Computed values

Formula & Symmetry & System & Theory & Calculated band-gap energy [eV] & observed \\
\hline
orthorhombic SiP & - & lattice parameters and atomic positions from r2SCAN+rVV10 & PBE0 & 2.53 & band gap 1.71 eV \\
defect chalcopyrite CdGa$_{2}$S$_{4}$ & - & at the r²SCAN equilibrium geometry & r2SCANh & 3.34 & band gap 3.44 eV (defect chalcopyrite, 298 K) \\
CaMgSi & No. 62 & - & r2SCAN0 & 1.00 & band gap 0.26 eV (photoemission) \\
Ba$_{3}$InS$_{4}$Cl & No. 140 & - & vdW-DF3-opt2 & 2.73 & - \\
NaOsO$_{3}$ & No. 62 & - & B3LYP & 1.91 & band gap 0.1 eV (extrapolated to 0 K, by optical conductivity) \\
Ba$_{2}$YGaTe$_{5}$ & No. 36 & lattice parameters and atomic positions from r2SCAN+rVV10 & HISS & 1.30 & band gap 1.08 eV (powder, diffuse reflectance) \\
CaTaO$_{2}$N & No. 26 & at the r²SCAN equilibrium geometry & G₀W₀@r2SCAN & 2.96 & CaTaO2N (alloy, Pnma): band gap 2.6 eV \\
Ni$_{3}$(BO$_{3}$)$_{2}$ & No. 58 & - & r2SCAN0 & 6.77 & - \\